DFT-r2SCAN gives NaO5SbTi in C2/c a volume of 13.1 Å³/atom.

r²SCAN+rVV10 predicts that AuCl6HgTl2 in C2/m has a volume of 28.2 Å³/atom.

DFT-r2SCAN predicts that Cr3N in C222_1 has a volume of 11.5 Å³/atom.

r²SCAN+rVV10 predicts that BiPr2Rb3S6 in C2/m has a volume of 29.1 Å³/atom.

DFT-r2SCAN gives Nb3Sb2S6 in P63/mcm a volume of 22.2 Å³/atom.

r²SCAN+rVV10 predicts that C16H18O4 in P-1 has a volume of 7.8 Å³/atom.

DFT-r2SCAN predicts that Hf2Ru3Ga in P4/mmm has a volume of 15.7 Å³/atom.

DFT-r2SCAN gives AlSnTi6 in P-6m2 a volume of 17.2 Å³/atom.

r²SCAN+U+rVV10 predicts that Br9CuMn2Rb3 in P-3m1 has a volume of 28.8 Å³/atom.

DFT-r2SCAN predicts that Au3Tm in Pmmn has a volume of 19.2 Å³/atom. In experiments on it, the volume is 18.83 Å³/atom (diffraction).

r²SCAN+rVV10 predicts that Br12PbSn5 in C2/m has a volume of 34.0 Å³/atom.

r²SCAN+U predicts that Cl9Cs3NpTl2 in P-3m1 has a volume of 39.6 Å³/atom.

r²SCAN+rVV10 predicts that C12H17NO2S4 in P-1 has a volume of 9.8 Å³/atom.

DFT-r2SCAN predicts that CuGd2InNi in Amm2 has a volume of 21.3 Å³/atom.

r²SCAN+rVV10 predicts that La4PCl5 in C2/m has a volume of 29.6 Å³/atom.

DFT-r2SCAN gives LaPt2B in P6222 a volume of 17.8 Å³/atom. When it is measured, the volume is 17.38 Å³/atom (diffraction).

DFT-r2SCAN predicts that GeMoPt2Si2 in Pmc2_1 has a volume of 15.1 Å³/atom.

DFT-r2SCAN gives LaPd6Sc in P4/mmm a volume of 17.1 Å³/atom.

DFT-r2SCAN predicts that Ca4Ge3In in Pmm2 has a volume of 26.3 Å³/atom.

r²SCAN+rVV10 gives Ba11P10 in Immm a volume of 30.9 Å³/atom.

DFT-r2SCAN predicts that TmPd2Si in Pnma has a volume of 17.0 Å³/atom.

DFT-r2SCAN gives NbSnTi2 in Ama2 a volume of 18.3 Å³/atom.

DFT-r2SCAN gives Ga6PaPu in P-6m2 a volume of 19.3 Å³/atom.

r²SCAN+rVV10 predicts that C12H12FNO3 in P-1 has a volume of 9.0 Å³/atom.

DFT-r2SCAN gives Pd2CuSn in Pmma a volume of 15.4 Å³/atom.

DFT-r2SCAN predicts that LaNi5In in P63/mmc has a volume of 14.8 Å³/atom.

DFT-r2SCAN gives In2Pt4Y3 in C2/m a volume of 21.7 Å³/atom.

r²SCAN+rVV10 gives BaBi2Ga in C2/c a volume of 32.6 Å³/atom.

DFT-r2SCAN predicts that CoPtCuGa in F-43m has a volume of 13.1 Å³/atom.

DFT-r2SCAN gives OSr in P6_3/mmc a volume of 17.1 Å³/atom. Experiment gives OSr (Fm-3m) a volume of 14.99 Å³/atom (diffraction).

DFT-r2SCAN gives FeH6LiRb2 in P-3m1 a volume of 14.3 Å³/atom.

DFT-r2SCAN predicts that Cr2NiPt6 in Fmmm has a volume of 14.3 Å³/atom.